Relaxed structures from a DFT study of Be on Ta's site in Ta3N5 (Cmcm)

They can include metastable forms and reference structures, such as a clean host or a free molecule. Learned potentials proposed many of the starting structures, and made any amorphous part.

A periodic cell (BeN100Ta59, atomic moments summing to 0.7 μB), relaxed in r2SCAN with forces of up to 0.20 eV/Å left:
160
Lattice="5.8084 -5.1308 10.2984 5.8084 -5.1308 -10.2984 13.553 5.1308 0" pbc="T T T"
Ta 15.487 -1.374 -9.687
N 13.552 -1.957 -9.549
N 5.819 -4.63 -9.049
Ta 9.677 -3.102 -7.731
Ta 13.542 -3.112 -7.741
N 11.618 -2.419 -7.735
N 15.48 -2.433 -7.745
N 5.816 -4.7 -6.411
N 9.679 -4.637 -6.392
N 13.547 -4.636 -6.385
N 15.491 0.5 -6.39
N 5.8 -2.046 -5.874
N 9.688 -1.953 -5.932
N 13.557 -1.956 -5.925
N 17.407 -1.969 -5.942
N 21.323 -1.974 -5.943
Ta 19.365 -1.498 -5.914
Ta 9.693 -6.474 -5.776
Ta 11.617 -1.357 -5.771
Ta 15.481 -1.343 -5.774
Ta 7.726 -1.417 -5.732
N 5.807 -4.766 -5.062
Ta 9.648 -3.727 -4.536
Ta 13.544 -3.748 -4.543
Ta 17.421 -3.719 -4.53
Ta 15.529 1.401 -4.536
Be 5.679 -3.233 -4.374
N 15.5 -3.156 -4.394
N 3.844 -3.089 -4.384
N 7.792 -3.084 -4.389
N 11.624 -3.134 -4.403
N 13.554 1.999 -4.397
N 19.365 -2.936 -4.344
N 9.671 -5.607 -3.94
N 13.545 -5.601 -3.938
N 7.727 -0.457 -3.912
N 11.617 -0.463 -3.931
N 15.511 -0.471 -3.937
N 11.623 -7.826 -2.586
Ta 9.702 -7.126 -2.581
Ta 13.564 -7.135 -2.589
N 5.8 -2.69 -2.615
N 9.706 -2.698 -2.567
N 13.557 -2.696 -2.584
Ta 3.867 -2.027 -2.616
Ta 7.749 -2.044 -2.642
Ta 11.621 -2.006 -2.591
Ta 15.478 -1.997 -2.58
N 11.614 2.44 -2.582
N 15.467 2.432 -2.567
Ta 13.55 3.123 -2.586
N 17.403 -2.696 -2.547
N 21.325 -2.697 -2.547
Ta 19.365 -2.152 -2.359
N 19.359 -0.499 -1.342
N 9.693 -5.605 -1.231
N 13.552 -5.604 -1.237
N 17.389 -5.609 -1.23
N 21.337 -5.608 -1.232
N 3.862 -0.473 -1.237
N 7.763 -0.478 -1.238
N 11.628 -0.474 -1.233
N 15.466 -0.476 -1.227
N 9.71 -8.286 -0.753
N 13.562 -8.275 -0.769
N 3.866 -3.162 -0.787
N 7.747 -3.163 -0.796
N 15.466 -3.153 -0.754
N 11.619 -3.146 -0.763
N 9.68 1.984 -0.771
N 13.546 1.985 -0.761
Ta 5.808 -3.724 -0.723
N 19.363 -3.235 -0.746
Ta 11.643 -8.878 -0.611
Ta 13.533 -3.761 -0.621
Ta 17.351 -3.783 -0.597
Ta 21.378 -3.78 -0.6
Ta 9.679 -3.745 -0.635
Ta 7.747 1.362 -0.643
Ta 11.616 1.375 -0.635
Ta 15.484 1.384 -0.639
Ta 9.683 -6.475 0.621
Ta 13.562 -6.488 0.616
Ta 17.423 -6.51 0.616
Ta 3.882 -1.355 0.586
Ta 7.748 -1.361 0.583
Ta 11.613 -1.371 0.61
Ta 15.476 -1.362 0.618
Ta 13.556 3.783 0.607
N 5.814 -1.996 0.707
N 9.678 -1.968 0.749
N 17.422 -1.962 0.741
N 21.295 -1.959 0.734
Ta 19.358 -1.354 0.651
N 15.495 3.173 0.744
N 11.621 -7.08 0.755
N 15.49 -7.099 0.751
N 13.548 -1.96 0.762
N 11.62 3.172 0.752
N 5.809 -4.645 1.158
N 9.675 -4.634 1.219
N 13.552 -4.639 1.219
N 17.399 -4.65 1.229
N 21.321 -4.648 1.226
N 3.888 0.489 1.214
N 7.73 0.487 1.212
N 11.592 0.487 1.215
N 15.507 0.489 1.218
Ta 5.819 -3.118 2.544
N 3.893 -2.436 2.544
N 19.359 -2.401 2.539
Ta 11.581 2.01 2.54
Ta 15.535 2.014 2.537
N 13.558 2.687 2.536
Ta 11.618 -8.19 2.572
N 9.675 -7.522 2.559
N 13.557 -7.525 2.567
Ta 9.678 -3.11 2.579
Ta 13.544 -3.12 2.586
Ta 17.411 -3.101 2.57
Ta 21.302 -3.094 2.568
N 7.743 -2.427 2.561
N 11.616 -2.421 2.573
N 15.485 -2.421 2.57
N 5.811 -4.641 3.899
N 9.693 -4.642 3.922
N 13.537 -4.649 3.926
N 17.435 -4.63 3.916
N 11.634 0.51 3.931
N 15.48 0.508 3.93
N 5.808 -1.965 4.364
N 21.291 -1.958 4.364
N 9.683 -1.936 4.375
N 13.554 -1.942 4.375
N 17.423 -1.948 4.372
Ta 7.746 -1.356 4.517
Ta 19.36 -1.359 4.534
Ta 11.621 -1.344 4.531
Ta 15.48 -1.344 4.531
Ta 9.694 -6.528 4.553
Ta 9.687 -3.759 5.742
Ta 13.553 -3.763 5.74
Ta 5.816 -3.747 5.745
Ta 17.433 -3.745 5.758
Ta 15.5 1.412 5.768
N 3.867 -3.162 5.905
N 7.747 -3.15 5.894
N 11.62 -3.134 5.896
N 15.49 -3.139 5.899
N 9.693 -5.585 6.382
N 19.365 -0.463 6.366
N 11.665 -0.444 6.376
N 15.444 -0.447 6.375
N 9.683 -2.678 7.713
N 13.554 -2.678 7.717
Ta 11.622 -2.006 7.71
Ta 15.484 -2.008 7.711
N 19.37 -0.466 9.075
N 11.62 -3.149 9.524
Ta 9.688 -3.759 9.663

A periodic cell (BeN50Ta29, charge -3), relaxed in r2SCAN with forces of up to 0.36 eV/Å left:
80
Lattice="0 -10.2616 0 0 0 10.2984 -9.6807 -5.1308 0" pbc="T T T"
Ta -7.728 -11.637 0.596
Ta -3.852 -11.641 0.593
Ta -9.661 -6.492 0.599
Ta -5.79 -6.51 0.594
Ta -1.913 -6.507 0.593
N -9.668 -12.212 0.734
N -5.785 -12.237 0.742
N -7.729 -7.097 0.746
N -3.866 -7.109 0.74
N -1.921 -1.967 0.742
N -9.663 -14.916 1.221
N -7.741 -9.781 1.211
N -3.882 -9.787 1.205
N -5.778 -4.658 1.204
N -1.92 -4.651 1.21
N -7.713 -12.729 2.541
N -1.948 -7.599 2.546
Ta -7.748 -8.254 2.573
Ta -3.873 -8.255 2.565
Ta -0.003 -8.262 2.614
N -9.668 -7.583 2.555
N -5.799 -7.561 2.558
Ta -5.806 -3.123 2.568
Ta -1.925 -3.12 2.572
N -3.855 -2.424 2.553
N -7.665 -9.774 3.919
N -3.844 -9.788 3.904
N -5.799 -4.655 3.904
N -1.986 -4.643 3.914
N -0.021 -9.7 3.974
N -9.668 -12.003 4.171
N -5.797 -12.25 4.374
N -7.735 -7.073 4.367
N -3.857 -7.117 4.379
N -1.922 -1.957 4.369
Ta -7.777 -11.677 4.548
Ta -3.857 -11.636 4.524
Ta -5.792 -6.499 4.528
Ta -1.877 -6.538 4.537
Ta -9.668 -6.408 4.544
Be -0.096 -9.232 5.61
Ta -7.721 -8.895 5.729
Ta -1.931 -3.765 5.731
Ta -3.76 -8.87 5.755
Ta -5.894 -3.733 5.761
N -7.823 -13.408 5.88
N -9.665 -8.32 5.886
N -5.771 -8.299 5.891
N -1.812 -8.294 5.877
N -3.876 -3.167 5.892
N -7.736 -10.736 6.371
N -3.821 -10.743 6.357
N -5.835 -5.611 6.358
N -1.915 -5.611 6.367
N -0.017 -0.466 6.351
Ta -9.663 -7.075 7.634
N -5.8 -12.989 7.693
Ta -7.781 -12.314 7.66
Ta -3.85 -12.296 7.683
N -3.848 -7.862 7.694
N -7.73 -7.809 7.703
Ta -5.787 -7.166 7.685
Ta -1.853 -7.185 7.665
N -1.92 -2.682 7.701
N -9.664 -12.81 7.912
N -3.874 -10.75 9.048
N -5.771 -5.62 9.049
N -7.702 -10.746 9.062
N -9.658 -5.601 9.069
N -1.947 -5.618 9.062
N -7.705 -13.438 9.542
N -9.667 -8.298 9.52
N -5.801 -8.289 9.512
N -1.943 -8.315 9.538
N -3.85 -3.157 9.515
Ta -7.753 -8.9 9.649
Ta -9.67 -13.995 9.658
Ta -3.868 -8.897 9.653
Ta -5.794 -3.767 9.658
Ta -1.909 -3.77 9.65

A periodic cell (BeN50Ta29, charge -3), relaxed in r2SCAN with forces of up to 0.13 eV/Å left:
80
Lattice="0 -10.2616 0 0 0 10.2984 -9.6807 -5.1308 0" pbc="T T T"
Ta -7.74 -11.633 0.607
Ta -3.849 -11.624 0.591
Ta -9.675 -6.484 0.599
Ta -5.802 -6.498 0.598
Ta -1.906 -6.492 0.575
N -9.67 -12.206 0.707
N -5.787 -12.224 0.728
N -7.739 -7.091 0.726
N -3.867 -7.09 0.719
N -1.931 -1.961 0.728
N -9.667 -14.903 1.164
N -7.735 -9.778 1.204
N -3.868 -9.771 1.194
N -5.784 -4.641 1.202
N -1.928 -4.641 1.194
N -7.711 -12.694 2.531
Ta -3.88 -8.227 2.543
N -1.952 -7.577 2.533
N -5.816 -7.543 2.531
N 0.001 -2.466 2.526
Ta -7.774 -8.239 2.564
Ta -0.007 -8.245 2.619
Ta -5.801 -3.095 2.562
Ta -1.922 -3.11 2.576
N -3.858 -2.399 2.55
N -9.658 -14.908 3.761
N -7.695 -9.77 3.911
N -3.885 -9.768 3.887
N -5.794 -4.636 3.895
N -1.998 -4.623 3.913
N -9.671 -12.037 4.2
N -7.749 -7.069 4.348
N -3.889 -7.081 4.33
N -5.798 -12.235 4.372
N -1.912 -1.918 4.373
Ta -7.779 -11.665 4.538
Ta -3.85 -11.609 4.516
Ta -1.888 -6.554 4.549
Ta -5.814 -6.487 4.506
Ta -9.66 -6.312 4.565
Ta -7.745 -8.882 5.724
Ta -3.832 -8.841 5.724
Ta -1.914 -3.75 5.718
Ta -5.837 -3.735 5.743
N -7.767 -13.427 5.891
N -9.664 -8.298 5.9
N -5.802 -8.261 5.882
N -1.975 -8.2 5.852
N -3.859 -3.15 5.894
N -3.843 -10.718 6.346
N -5.816 -5.594 6.349
Be -9.2 -14.197 6.404
N -7.742 -10.732 6.361
N -9.504 -5.556 6.397
N -1.857 -5.59 6.369
Ta -1.865 -7.206 7.614
Ta -9.642 -7.089 7.645
N -9.634 -13.055 7.695
N -5.798 -12.942 7.696
Ta -7.729 -12.279 7.689
Ta -3.835 -12.26 7.683
N -7.722 -7.831 7.713
N -3.865 -7.818 7.713
Ta -5.792 -7.143 7.695
N -1.918 -2.651 7.702
N -7.737 -10.74 9.049
N -3.868 -10.728 9.043
N -5.801 -5.602 9.043
N -1.916 -5.618 9.031
N -0.002 -0.482 9.054
N -7.718 -13.42 9.524
N -9.671 -8.303 9.515
N -5.803 -8.283 9.516
N -1.925 -8.291 9.496
N -3.856 -3.154 9.498
Ta -3.864 -8.873 9.645
Ta -1.915 -3.77 9.635
Ta -9.675 -14.02 9.654
Ta -7.758 -8.885 9.651
Ta -5.795 -3.75 9.661

A periodic cell (BeN50Ta29, charge +1), relaxed in HSE06 with forces of up to 0.92 eV/Å left:
80
Lattice="0 -10.2616 0 0 0 10.2984 -9.6807 -5.1308 0" pbc="T T T"
Ta -7.704 -11.662 0.59
Ta -3.864 -11.641 0.63
Ta -5.811 -6.511 0.632
Ta -1.97 -6.529 0.601
N -0.001 -7.121 0.722
Ta -9.676 -6.484 0.691
N -5.802 -12.264 0.771
N -7.754 -7.123 0.778
N -3.88 -7.13 0.769
N -1.928 -1.99 0.78
N -7.704 -9.82 1.239
N -3.852 -9.797 1.232
N -0.003 -9.776 1.24
N -5.831 -4.667 1.229
N -1.984 -4.684 1.24
Ta -0.009 -8.155 2.482
N -7.754 -12.695 2.578
Ta -7.689 -8.317 2.568
Ta -3.877 -8.267 2.589
N -5.798 -7.616 2.571
N -1.933 -7.552 2.569
Ta -2.008 -3.179 2.568
Ta -5.83 -3.138 2.591
N -3.887 -2.48 2.579
N 0 -2.484 2.557
N -9.673 -15.019 3.942
N -3.853 -9.79 3.941
N -5.826 -4.663 3.939
N -7.758 -9.79 3.973
N -1.91 -4.651 3.97
N -5.813 -12.246 4.386
N -0.007 -7.204 4.4
N -7.724 -7.115 4.366
N -3.866 -7.113 4.38
Ta -9.677 -6.752 4.399
N -1.952 -1.975 4.369
Ta -7.773 -11.694 4.585
Ta -3.889 -11.637 4.556
Ta -5.786 -6.504 4.566
Ta -1.908 -6.547 4.574
N -0.002 -9.875 5.188
Ta -7.715 -8.895 5.775
Ta -3.817 -8.884 5.778
Ta -1.955 -3.759 5.779
Ta -5.85 -3.747 5.78
N -7.713 -13.362 5.931
N -5.809 -8.297 5.929
Be -0.081 -8.313 5.935
N -1.947 -8.232 5.933
N -3.855 -3.164 5.926
N -9.671 -8.099 5.98
N -3.847 -10.754 6.378
N -7.797 -10.729 6.401
N -5.824 -5.626 6.379
N -1.893 -5.593 6.398
N -5.787 -12.977 7.742
Ta -7.728 -12.314 7.677
Ta -3.867 -12.282 7.734
N -3.878 -7.842 7.749
N -0.002 -7.849 7.715
Ta -5.792 -7.155 7.735
Ta -1.937 -7.169 7.696
N -7.723 -7.85 7.788
N -1.943 -2.711 7.781
Ta -9.67 -7.311 7.983
N -9.678 -5.658 9.024
N -7.677 -10.759 9.092
N -3.865 -10.763 9.099
N -5.808 -5.634 9.097
N -1.99 -5.624 9.092
N -7.747 -13.43 9.528
N -1.928 -8.295 9.535
Ta -0.001 -8.873 9.586
N -9.676 -8.377 9.581
N -5.782 -8.307 9.563
N -3.89 -3.175 9.561
Ta -7.662 -8.936 9.702
Ta -3.859 -8.909 9.691
Ta -5.822 -3.781 9.687
Ta -2.016 -3.802 9.706

A periodic cell (BeN50Ta29, net moment 1 μB), relaxed in HSE06 with forces of up to 0.27 eV/Å left:
80
Lattice="0 -10.2616 0 0 0 10.2984 -9.6807 -5.1308 0" pbc="T T T"
Ta -7.728 -11.673 0.608
Ta -3.868 -11.645 0.634
Ta -5.806 -6.515 0.635
Ta -1.944 -6.54 0.618
N 0 -7.146 0.729
Ta -9.674 -6.498 0.685
N -5.809 -12.268 0.769
N -7.746 -7.124 0.771
N -3.873 -7.133 0.769
N -1.934 -1.99 0.772
N -7.724 -9.822 1.24
N -3.853 -9.799 1.235
N 0 -9.791 1.205
N -5.83 -4.669 1.232
N -1.962 -4.686 1.241
N 0.001 -2.458 2.538
N -7.754 -12.684 2.579
Ta -7.705 -8.305 2.57
Ta -3.873 -8.264 2.59
Ta -0.01 -8.218 2.562
N -5.799 -7.615 2.567
N -1.933 -7.543 2.574
Ta -1.992 -3.164 2.569
Ta -5.833 -3.134 2.593
N -3.885 -2.476 2.572
N -9.677 -14.992 3.867
N -3.857 -9.789 3.944
N -5.814 -4.66 3.941
N -7.762 -9.791 3.968
N -1.907 -4.652 3.963
N -5.803 -12.24 4.382
N -0.009 -7.203 4.418
N -7.725 -7.131 4.358
N -3.873 -7.108 4.381
Ta -9.674 -6.65 4.404
N -1.95 -1.995 4.36
Ta -7.772 -11.695 4.593
Ta -3.874 -11.637 4.556
Ta -5.799 -6.501 4.565
Ta -1.912 -6.543 4.578
N -0.005 -9.914 5.202
Ta -7.731 -8.882 5.762
Ta -3.827 -8.88 5.778
Ta -5.838 -3.74 5.784
Ta -1.936 -3.744 5.765
N -7.684 -13.342 5.931
Be -0.123 -8.382 5.924
N -5.816 -8.296 5.93
N -1.968 -8.216 5.936
N -3.845 -3.161 5.928
N -9.671 -8.069 5.981
N -3.843 -10.752 6.378
N -7.817 -10.719 6.401
N -5.828 -5.624 6.379
N -1.874 -5.582 6.397
N -5.78 -12.98 7.749
Ta -7.74 -12.315 7.671
Ta -3.864 -12.284 7.738
N -0.004 -7.846 7.708
Ta -5.794 -7.155 7.739
Ta -1.928 -7.166 7.693
N -7.721 -7.853 7.792
N -3.882 -7.842 7.755
N -1.944 -2.712 7.785
Ta -9.669 -7.311 7.979
N -9.677 -5.66 9.004
N -7.678 -10.766 9.093
N -3.868 -10.764 9.099
N -5.804 -5.635 9.098
N -1.988 -5.629 9.096
N -7.747 -13.433 9.522
N -1.928 -8.298 9.531
Ta -0.002 -8.881 9.61
N -9.675 -8.385 9.579
N -5.781 -8.311 9.566
N -3.889 -3.179 9.565
Ta -7.664 -8.948 9.702
Ta -3.857 -8.908 9.692
Ta -5.825 -3.778 9.688
Ta -2.013 -3.812 9.708

A periodic cell (BeN50Ta29, charge -1), relaxed in HSE06 with forces of up to 0.60 eV/Å left:
80
Lattice="0 -10.2616 0 0 0 10.2984 -9.6807 -5.1308 0" pbc="T T T"
Ta -7.708 -11.656 0.621
Ta -3.849 -11.635 0.63
Ta -5.824 -6.511 0.63
Ta -1.959 -6.513 0.589
N -0.002 -7.227 0.718
N -3.886 -7.111 0.75
Ta -0.003 -1.452 0.662
N -5.792 -12.238 0.762
N -7.739 -7.146 0.779
N -1.953 -2.016 0.775
N -7.754 -9.811 1.222
N -3.871 -9.78 1.22
N -5.806 -4.651 1.225
N -1.936 -4.677 1.214
N -0.003 -10.028 1.737
N -7.723 -12.652 2.565
Ta -7.778 -8.285 2.596
Ta -3.897 -8.239 2.582
Ta -0.022 -8.138 2.609
N -5.815 -7.568 2.57
N -1.965 -7.531 2.567
Ta -1.939 -3.153 2.602
Ta -5.811 -3.106 2.6
N -0.01 -2.586 2.551
N -3.883 -2.425 2.586
N -9.674 -15.166 3.207
N -3.892 -9.777 3.925
N -5.815 -4.646 3.933
N -7.741 -9.794 3.963
N -1.974 -4.65 3.96
N -0.004 -7.049 4.303
N -5.818 -12.255 4.411
N -7.757 -7.095 4.364
N -3.899 -7.104 4.371
N -1.93 -1.944 4.381
Ta -3.863 -11.62 4.543
Ta -5.825 -6.499 4.535
Ta -7.789 -11.68 4.574
Ta -1.913 -6.568 4.584
Ta -9.671 -6.396 4.587
Ta -1.934 -3.747 5.739
Ta -7.754 -8.878 5.754
Ta -3.86 -8.853 5.755
Ta -5.829 -3.748 5.769
N -5.832 -8.268 5.926
N -9.68 -8.187 5.899
N -2.01 -8.202 5.917
N -3.855 -3.154 5.933
N -7.756 -13.435 5.964
N -9.579 -5.493 6.302
N -7.749 -10.728 6.391
N -3.851 -10.726 6.367
N -5.825 -5.603 6.37
N -1.888 -5.586 6.397
Be -9.195 -14.146 6.454
Ta -1.964 -7.189 7.628
N -5.781 -12.916 7.727
Ta -7.66 -12.261 7.709
Ta -3.823 -12.247 7.718
N -7.771 -7.792 7.739
N -3.901 -7.802 7.748
Ta -5.825 -7.133 7.725
Ta -9.661 -7.03 7.69
N -1.895 -2.625 7.736
N -9.644 -13.076 7.754
N -7.755 -10.747 9.087
N -3.869 -10.739 9.089
N -5.814 -5.611 9.088
N -1.915 -5.623 9.075
N -9.67 -5.554 9.229
N -7.705 -13.421 9.543
Ta -0.002 -8.761 9.524
N -9.679 -8.256 9.541
N -5.828 -8.29 9.531
N -1.955 -8.299 9.514
N -3.855 -3.162 9.518
Ta -7.764 -8.895 9.69
Ta -3.891 -8.886 9.682
Ta -5.786 -3.766 9.699
Ta -1.928 -3.777 9.674

A periodic cell (BeN50Ta29, charge -3), relaxed in HSE06 with forces of up to 0.13 eV/Å left:
80
Lattice="0 -10.2616 0 0 0 10.2984 -9.6807 -5.1308 0" pbc="T T T"
Ta -7.733 -11.618 0.612
Ta -3.848 -11.629 0.622
Ta -9.656 -6.477 0.614
Ta -5.794 -6.494 0.616
Ta -1.914 -6.502 0.613
N -9.671 -12.212 0.762
N -5.791 -12.225 0.771
N -7.73 -7.091 0.77
N -3.87 -7.105 0.764
N -1.916 -1.958 0.77
N -9.645 -14.905 1.231
N -7.752 -9.766 1.231
N -3.885 -9.773 1.219
N -5.781 -4.646 1.224
N -1.923 -4.649 1.226
N -7.722 -12.735 2.576
Ta -0.018 -8.264 2.646
Ta -7.75 -8.249 2.598
Ta -3.884 -8.245 2.585
N -9.671 -7.58 2.573
N -5.806 -7.55 2.577
N -1.955 -7.584 2.566
Ta -5.811 -3.109 2.583
Ta -1.929 -3.115 2.581
N -3.85 -2.416 2.561
N -3.852 -9.776 3.932
N -5.778 -4.636 3.935
N -1.973 -4.646 3.936
N -7.673 -9.753 3.954
N -0.175 -9.732 3.974
N -9.671 -12.034 4.217
N -5.775 -12.228 4.364
N -3.87 -7.112 4.393
N -7.743 -7.045 4.385
N -1.935 -1.992 4.375
Ta -3.855 -11.627 4.54
Ta -1.885 -6.525 4.546
Ta -7.776 -11.688 4.586
Ta -5.799 -6.474 4.556
Ta -0.005 -1.298 4.55
Be -0.606 -9.36 5.59
Ta -7.733 -8.881 5.745
Ta -1.922 -3.761 5.746
Ta -3.824 -8.866 5.775
Ta -5.83 -3.7 5.778
N -7.676 -13.298 5.918
N -9.67 -8.303 5.908
N -5.791 -8.268 5.922
N -1.879 -8.305 5.908
N -3.851 -3.132 5.921
N -7.769 -10.704 6.397
N -3.846 -10.732 6.371
N -5.819 -5.588 6.374
N -1.913 -5.617 6.37
N -0.218 -0.499 6.356
Ta -7.762 -12.294 7.669
Ta -3.844 -12.272 7.726
N -7.739 -7.769 7.73
N -3.86 -7.843 7.723
Ta -1.852 -7.168 7.699
Ta -5.796 -7.133 7.714
N -1.924 -2.701 7.732
Ta -0.008 -1.934 7.664
N -5.761 -12.97 7.75
N -9.658 -12.799 7.919
N -7.696 -10.725 9.099
N -3.855 -10.731 9.079
N -9.644 -5.585 9.089
N -5.774 -5.597 9.082
N -1.936 -5.606 9.088
N -9.669 -8.279 9.546
N -5.804 -8.265 9.532
N -7.701 -13.41 9.554
N -1.939 -8.292 9.553
N -3.84 -3.134 9.556
Ta -9.656 -13.977 9.678
Ta -7.753 -8.88 9.675
Ta -3.87 -8.874 9.674
Ta -1.905 -3.762 9.679
Ta -5.787 -3.743 9.682

A periodic cell (BeN50Ta29, charge +1), relaxed in DD-RSH-CAM with forces of up to 0.30 eV/Å left:
80
Lattice="0 -10.2616 0 0 0 10.2984 -9.6807 -5.1308 0" pbc="T T T"
Ta -7.701 -11.661 0.591
Ta -3.863 -11.638 0.631
Ta -5.809 -6.509 0.633
Ta -1.969 -6.53 0.604
N -9.679 -12.254 0.731
Ta -9.674 -6.488 0.688
N -5.801 -12.265 0.772
N -7.75 -7.123 0.779
N -3.877 -7.131 0.771
N -1.929 -1.989 0.781
N -7.698 -9.821 1.237
N -3.852 -9.797 1.231
N -0.001 -9.779 1.239
N -5.829 -4.667 1.228
N -1.988 -4.685 1.237
Ta -0.006 -8.159 2.478
N -7.749 -12.701 2.58
Ta -7.682 -8.321 2.567
Ta -3.873 -8.27 2.591
N -9.677 -7.613 2.555
N -5.794 -7.621 2.569
N -1.932 -7.558 2.571
Ta -2.01 -3.182 2.567
Ta -5.827 -3.142 2.592
N -3.885 -2.483 2.577
N -9.675 -15.022 3.948
N -3.852 -9.792 3.945
N -5.822 -4.664 3.942
N -7.75 -9.793 3.974
N -1.915 -4.653 3.971
N -5.808 -12.249 4.385
N -0.006 -7.202 4.402
N -7.719 -7.117 4.364
N -3.867 -7.116 4.38
Ta -9.674 -6.753 4.402
N -1.953 -1.979 4.367
Ta -7.771 -11.697 4.585
Ta -3.885 -11.638 4.557
Ta -5.786 -6.504 4.568
Ta -1.909 -6.548 4.573
N -0.005 -9.878 5.178
Ta -7.719 -8.895 5.773
Ta -3.825 -8.882 5.779
Ta -1.954 -3.759 5.778
Ta -5.844 -3.744 5.781
N -7.706 -13.357 5.933
N -5.814 -8.296 5.935
Be -0.094 -8.316 5.929
N -1.954 -8.228 5.934
N -3.853 -3.161 5.931
N -9.673 -8.1 5.98
N -3.85 -10.751 6.376
N -7.802 -10.73 6.401
N -5.823 -5.623 6.377
N -1.891 -5.594 6.398
N -5.789 -12.975 7.744
Ta -7.73 -12.312 7.676
Ta -3.869 -12.278 7.735
N -0.005 -7.851 7.711
Ta -5.795 -7.15 7.736
Ta -1.941 -7.166 7.696
N -7.724 -7.845 7.788
N -3.881 -7.84 7.751
N -1.948 -2.704 7.781
Ta -9.672 -7.307 7.984
N -9.679 -5.65 9.026
N -7.677 -10.76 9.094
N -3.864 -10.762 9.1
N -5.81 -5.633 9.099
N -1.992 -5.624 9.096
N -7.749 -13.428 9.526
N -1.929 -8.294 9.535
Ta -0.004 -8.872 9.582
N -9.678 -8.379 9.573
N -5.784 -8.305 9.562
N -3.891 -3.173 9.561
Ta -7.663 -8.935 9.696
Ta -3.861 -8.909 9.689
Ta -5.823 -3.78 9.685
Ta -2.017 -3.8 9.702

A periodic cell (BeN50Ta29, net moment 1 μB), relaxed in DD-RSH-CAM with forces of up to 0.30 eV/Å left:
80
Lattice="0 -10.2616 0 0 0 10.2984 -9.6807 -5.1308 0" pbc="T T T"
Ta -7.728 -11.673 0.609
Ta -3.867 -11.645 0.635
Ta -5.805 -6.515 0.636
Ta -1.944 -6.541 0.62
N 0 -7.147 0.73
Ta -9.673 -6.498 0.689
N -5.809 -12.269 0.77
N -7.746 -7.125 0.773
N -3.872 -7.134 0.77
N -1.934 -1.99 0.774
N -7.723 -9.823 1.24
N -3.854 -9.8 1.235
N 0 -9.791 1.206
N -5.83 -4.67 1.232
N -1.963 -4.687 1.241
N 0.001 -2.459 2.538
N -7.754 -12.685 2.579
Ta -7.705 -8.307 2.57
Ta -3.874 -8.267 2.59
Ta -0.011 -8.22 2.563
N -5.799 -7.617 2.567
N -1.933 -7.544 2.574
Ta -1.993 -3.167 2.568
Ta -5.834 -3.137 2.593
N -3.885 -2.478 2.571
N -9.677 -14.994 3.867
N -3.857 -9.79 3.944
N -5.814 -4.661 3.941
N -7.76 -9.792 3.969
N -1.908 -4.653 3.964
N -5.803 -12.241 4.38
N -0.009 -7.203 4.417
N -7.725 -7.131 4.357
N -3.874 -7.109 4.379
Ta -9.674 -6.65 4.4
N -1.95 -1.996 4.359
Ta -7.771 -11.695 4.593
Ta -3.873 -11.637 4.555
Ta -5.799 -6.501 4.564
Ta -1.913 -6.543 4.577
N -0.006 -9.911 5.199
Ta -7.731 -8.881 5.763
Ta -3.828 -8.88 5.779
Ta -5.836 -3.74 5.784
Ta -1.936 -3.743 5.766
N -7.683 -13.341 5.931
Be -0.125 -8.383 5.922
N -5.816 -8.295 5.932
N -1.969 -8.215 5.936
N -3.844 -3.159 5.93
N -9.67 -8.065 5.982
N -3.843 -10.751 6.377
N -7.817 -10.718 6.402
N -5.828 -5.622 6.378
N -1.875 -5.58 6.397
N -5.78 -12.978 7.749
Ta -7.739 -12.313 7.67
Ta -3.863 -12.282 7.739
N -0.004 -7.847 7.704
Ta -5.794 -7.153 7.739
Ta -1.928 -7.164 7.692
N -7.72 -7.851 7.794
N -3.882 -7.84 7.755
N -1.944 -2.709 7.786
Ta -9.669 -7.31 7.981
N -9.677 -5.659 9.007
N -7.678 -10.765 9.094
N -3.867 -10.763 9.1
N -5.804 -5.634 9.098
N -1.988 -5.628 9.096
N -7.748 -13.432 9.521
N -1.927 -8.297 9.53
Ta -0.002 -8.882 9.608
N -9.675 -8.385 9.579
N -5.78 -8.31 9.565
N -3.889 -3.178 9.564
Ta -7.662 -8.949 9.7
Ta -3.857 -8.908 9.69
Ta -5.826 -3.778 9.687
Ta -2.014 -3.812 9.707
